Simulation summary

When ordered Sn0.5Ge0.25Si0.25 (space group Pm) (under uniaxial strain of -2% in the [001] direction) is calculated with MACE-MPA-0 (machine-learned potential), the V/N is 28.0 Å3/atom. When Co3NiSi8 (space group I4/mmm) is calculated with GFN1-xTB (tight binding), the V/N is 13.9 Å3/atom. We ran EAM (force field) on FeCo2Pt (space group Cm) (+0.75% uniaxial strain along [001]) and found that its V/N is 11.9 Å3/atom. When Fe2Mn2O8Pb (space group P2_1/c) is calculated with PBE+U, the V/N is 12.4 Å3/atom. When WMo3Te8 (space group Pm) (+1% uniaxial strain along [010]) is calculated with PBE+D3(BJ), the V/N is 24.5 Å3/atom. We ran DFT (PBEsol) on ordered Zr0.5Ti0.5VO4 (space group C222) (under uniaxial strain of -1% in the [100] direction) and found that its V/N is 11.7 Å3/atom. When AsBGaSb (space group P3m1) is calculated with DFT (PBE), the V/N is 20.4 Å3/atom. We ran SevenNet-l3i5 (machine-learned potential) on ordered GaP0.875As0.125 (space group R3) and found that its V/N is 19.5 Å3/atom. We ran rigid-ion Morse (force field) on TiO2 (space group P3121) (+1% uniaxial strain along [11-20]) and found that its V/N is 19.2 Å3/atom. Experimentally, unstrained TiO2 (P42/mnm) has a volume of 10.41 Å³/atom (diffraction). When AlInN2 (space group P-4m2) is calculated with DFT (PBE), the V/N is 13.1 Å3/atom. When AlCMn3 (space group Pm-3m) (nonmagnetic calculation) is calculated with WC, the V/N is 10.6 Å3/atom. We ran MACE-MPA-0 (machine-learned potential) on Li2SeO3 (space group Cc) and found that its V/N is 12.1 Å3/atom. We ran rev-vdW-DF2 on BePb4SSe4 (space group I4mm) (at a pressure of 4.5 GPa) and found that its V/N is 24.5 Å3/atom. When ordered Si3.5Ge0.5C3 (space group R3m) (at a pressure of 8 GPa) is calculated with GFN1-xTB (tight binding), the V/N is 12.0 Å3/atom. When Co6TaTi (space group P4/mmm) (under uniaxial strain of +2% in the [100] direction) is calculated with PET-OMat-S (machine-learned potential), the V/N is 11.8 Å3/atom. We ran DFT (PBE) on CuInTe2 (space group I-42d) and found that its V/N is 31.3 Å3/atom. In the lab, it shows a volume of 29.33 Å³/atom (diffraction). When CaGeS2 (space group R-3m) is calculated with DFT (PBE), the V/N is 22.1 Å3/atom. We ran DFT (PBE) on C4Hf3W (space group R-3m) ((11-20) in-plane biaxial strain of -1.2%) and found that its V/N is 11.7 Å3/atom. We ran DFT (PBEsol) on SiC (space group R3m) and found that its V/N is 10.5 Å3/atom. In the lab, SiC (P3m1) shows a volume of 10.34 Å³/atom (diffraction). When ordered In0.5Al0.5BP2 (space group Amm2) (under uniaxial strain of +1% in the [001] direction) is calculated with PET-MAD-S 1.6+D3(BJ) (machine-learned potential), the V/N is 16.6 Å3/atom. When GeSc2Se2Te2 (space group Imm2) ((001) in-plane biaxial strain of -1%) is calculated with PET-MAD-S 1.6+D3(BJ) (machine-learned potential), the V/N is 25.8 Å3/atom. We ran GFN1-xTB (tight binding) on alpha-Ga2O3 (space group R-3c) (at 1.5 GPa) and found that its V/N is 10.3 Å3/atom. Experimentally, Ga2O3 (C2/m) at ambient pressure has a volume of 10.44 Å³/atom (273 K, diffraction). When Sb2SeTe2 (space group R3m) (under uniaxial strain of +1% in the [1-100] direction) is calculated with PBE+D3(BJ), the V/N is 29.6 Å3/atom. As measured, unstrained Sb2SeTe2 (R-3m) has a volume of 30.32 Å³/atom (302 K, diffraction). We ran SevenNet-0 (machine-learned potential) on O2Pr2S (space group P-3m1) and found that its V/N is 19.3 Å3/atom. We ran PET-MAD-S 1.6 (machine-learned potential) on ordered ZnS0.5Te0.5 (space group P3m1) (under uniaxial strain of -2.25% in the [1-100] direction) and found that its V/N is 23.7 Å3/atom. When hexagonal diamond Si (under uniaxial strain of +2.4% in the [1-100] direction) is calculated with DFT (PBE), the V/N is 20.8 Å3/atom. When unstrained Si (Fd-3m) is measured, the volume is 20.02 Å³/atom (298 K, diffraction). We ran r2SCAN+D3(BJ) on ReSTe (space group R3m) ((0001) in-plane biaxial strain of -1%) and found that its V/N is 20.4 Å3/atom. Measurements on unstrained ReSTe (F-43m) find a volume of 21.19 Å³/atom (diffraction). We ran PET-OMat-S (machine-learned potential) on W5Mo2 (space group Fmmm) and found that its V/N is 16.1 Å3/atom. We ran DFT (PBEsol) on BiHf2KO6 (space group Amm2) (at a pressure of 8 GPa) and found that its V/N is 13.3 Å3/atom. When ordered Si0.5Ge0.125Sn0.375 (space group P2) is calculated with PET-MAD-S 1.6 (machine-learned potential), the V/N is 25.6 Å3/atom. When Cs2O8Ta2Y (space group P4/mmm) is calculated with SevenNet-0 (machine-learned potential), the V/N is 17.9 Å3/atom. When ordered Ba0.5Sr0.5HfO3 (space group P4/mmm) (under uniaxial strain of +0.8% in the [100] direction) is calculated with CHGNet 0.3.0+D3(BJ) (machine-learned potential), the V/N is 14.4 Å3/atom.